DFT results

According to PET-OMat-S (machine-learned potential), VZrTi2N4 in P4/mmm has a formation enthalpy of -1.55 eV per atom.

According to PBEsol, B3 beryllium telluride has a V/N of 22.1 Å³/atom.

Experiment gives unstrained B (phase not stated) a thermal conductivity of 27 W/(m K) (300 K) and a thermal conductivity of 27 W/(m K) (near room temperature). Experiment gives unstrained B (β-rhombohedral, R-3m) a thermal conductivity of 0.276 W/(cm K) (polycrystal, 300 K, recommended value, high purity). According to PBEsol, alpha-B in R-3m (-3% biaxial strain in the (0001) plane) has a lowest optical-branch frequency at the BZ center (negative for an imaginary mode) of 486.6 cm⁻¹, an average κL at 300 K of 136.5 W/(m·K), a lattice contribution to the thermal conductivity normal to the c axis at 300 K of 112.3 W/(m·K), a lattice thermal conductivity in the c direction at 300 K of 184.7 W/(m·K) and a Tr(κL)/3 at 300 K with zero isotopic mass variance of 159.9 W/(m·K).

At the mBJ level, double perovskite barium indium tantalate shows a calculated bandgap energy of 5.43 eV.

At the PBEsol level, CaMg2Bi2 in P-3m1 (at 4 GPa) shows a Debye temperature ΘD from the average sound velocity of 236.4 K.

According to mBJ, O3-NaRhO2 in R-3m has a me* of 1.34 m_e.

According to PET-OMAD-S (machine-learned potential), Ta2VB6 in R-3m has a compression modulus of 253 GPa.

At the PBEsol level, Mg3BiSb in C2/m shows a compression modulus of 42 GPa.

At the PBEsol level, ScAlGaN3 in P3m1 shows a static dielectric constant κ of 37.8.

Experimentally, unstrained BAs (zinc blende, F-43m) has a smallest direct gap of 4.12 eV (300 K, spectroscopic ellipsometry). At the PBE0@PBE level, cubic BAs in F-43m (-2.4% biaxial strain in the (001) plane) shows a calculated smallest valence-to-conduction band gap at the same k-point of 4.572 eV.

At the r²SCAN+SOC level, TaRuAl2 in I-4m2 shows a formation enthalpy of -0.39 eV per atom.

At the PBEsol level, Zn2STe in P-4m2 (remark: without LO-TO splitting) shows a highest-frequency Γ mode without LO–TO splitting of 265 cm⁻¹.

According to PET-MAD-S 1.6 (machine-learned potential), GaBPSb in P3m1 has an isotropic shear modulus μ (Hill approximation) of 60.38 GPa, an isotropic Young's modulus in the Voigt–Reuss–Hill (VRH) scheme of 147.5 GPa, an elastic modulus C11 of 181.5 GPa, an elastic modulus C12 of 52.06 GPa, an elastic modulus C13 of 25.75 GPa and an elastic modulus C33 of 225.8 GPa.

Measurements on CsCl (Pm-3m) find a formation enthalpy of -106.9 kcal/mol, or -2.318 eV/atom (298 K). At the PBEsol level, CsCl in F-43m shows a formation enthalpy of -1.91 eV per atom.

At the GLLB-SC level, dipotassium peroxide in P6_3/mmc shows a me* of 1.20 m_e.

According to GFN1-xTB (tight binding), B2NP in P-4m2 (-1.5% biaxial strain in the (001) plane, other dimensions held) has a me* of 0.94 m_e.